Computed values

Crystal, Symmetry, Case, experimental value, Method, Remark, Result
C₄H₈N₁₀O₈, P-1, "+3% biaxial strain in the (001) plane, other dimensions held", -, r2SCAN, doubtful, hole mass (harmonic mean over directions) 8.036 m_e
ZnAl₂GeO₆, P-3m1, -, -, LDA, doubtful: it includes the strain energy of another functional's geometry, formation energy -2.5 eV/atom
ordered SnS₁.₅Se₀.₅, C2/m, +1% biaxial strain in the (001) plane, -, CHGNet 0.3.0+D3(BJ) (machine-learned potential), -, "energy relative to the unstrained cell 0.637 meV/atom; mean in-plane stress, positive in tension 0.419 GPa"
LiVTe₂, P3m1, -, -, PBEsol, -, volume 21 Å³/atom
C₂H₆Zn, P2₁/c, at 1 GPa, -, HSE06+D3(BJ), doubtful, hole mass (harmonic mean over directions) 1.816 m_e
BiSbTe, Pnma, on the lattice of BiAsTe, -, HSE06, -, computed band gap 0.0 eV
ordered AgAlS₁.₅Te₀.₅, C2, -, -, PBEsol, -, volume 23 Å³/atom
C6H6S6, P21/c, +2.4% uniaxial strain along [010], -, r2SCANh, -, computed band gap 3.4 eV
RbTaCl₆, R-3m, -, -, LDA, doubtful: the result may owe much to the strain of another method's geometry, hole mass (harmonic mean over directions) 2.114 m_e
ZrRuCoMg, F-43m, -, -, PBEsol, -, density of states within about 0.2 eV of the Fermi level 0.802 states/eV per atom; mean Fermi velocity 3.617 10⁵ m/s; shear modulus (Hill average) 69.97 GPa; Young's modulus (Hill average) 182.3 GPa; elastic constant C11 245.1 GPa; elastic constant C12 108.5 GPa
rorisite (CaFCl), -, +1.2% biaxial strain in the (001) plane, unstrained CaFCl (P4/nmm): volume 17.23 Å³/atom (diffraction), PET-OMAD-S (machine-learned potential), -, volume 17 Å³/atom
HfMo₂Si₃C₆, P3m1, -, -, r2SCAN, -, volume 12 Å³/atom
HfTa2NbC3, R3m, -, -, SevenNet-l3i5 (machine-learned potential), -, elastic constant C44 93.21 GPa; Poisson's ratio (Hill average) 0.306; longitudinal speed of sound in a polycrystal 5.545 km/s; transverse speed of sound in a polycrystal 2.931 km/s; elastic Debye temperature 416.6 K
In2Ga2BAs5, C2, -, -, HSE12, doubtful: it includes the strain energy of another functional's geometry, energy relative to the I-4m2 order -1.189 meV/atom
Mo₃Co₃Pt, R3m, at 8 GPa, -, PBEsol, -, volume 13 Å³/atom
SrPb₂SnTe₃S, Pm, -2% uniaxial strain along [100], -, HSE06, -, "computed smallest direct gap 1.268 eV; hole mass (harmonic mean over directions) 0.147 m_e; energy relative to the unstrained cell 1.403 meV/atom; uniaxial stress, positive in tension -0.692 GPa"
hollandite titanium dioxide, I4/m, -, TiO2 (P42/mnm): volume 10.41 Å³/atom (diffraction), PBEsol, -, volume 13 Å³/atom
germanium tetrabromide (GeBr₄), C2/c, at 8 GPa, -, EV93, doubtful, hole mass (harmonic mean over directions) 0.715 m_e
ZrW2, P63/mmc, -, -, r2SCAN, -, elastic constant C33 347.3 GPa; elastic constant C44 73.24 GPa; Poisson's ratio (Hill average) 0.324; longitudinal speed of sound in a polycrystal 4.977 km/s; transverse speed of sound in a polycrystal 2.542 km/s; elastic Debye temperature 320.4 K
ordered Cd₀.₂₅Hg₀.₂₅Zn₀.₅S, P1, -, -, N12, doubtful: it includes the strain energy of another functional's geometry, formation energy -0.5 eV/atom
InGaAlN₃, Pmm2, Pmm2 order with 20% unlike pairs, -, r2SCAN, -, lattice constant a 3.262 Å; lattice constant b 3.261 Å; lattice constant c 13.92 Å; density 5.686 g/cm³; mean distance to the nearest neighbour 1.984 Å
HfTaW₂Si₄C₈, Cm, -, -, r2SCAN, -, lattice constant a 22.71 Å; lattice constant b 3.179 Å; lattice constant c 5.506 Å; density 8.042 g/cm³; mean distance to the nearest neighbour 1.947 Å; β of the conventional cell 103.6 °
ordered In₂S₂Se₀.₅Te₀.₅, C2/m, -, -, r2SCAN, -, density of states within about 0.2 eV of the Fermi level 0.392 states/eV per atom
NbNi₅, C2/m, -, -, r2SCAN, -, density of states within about 0.2 eV of the Fermi level 0.799 states/eV per atom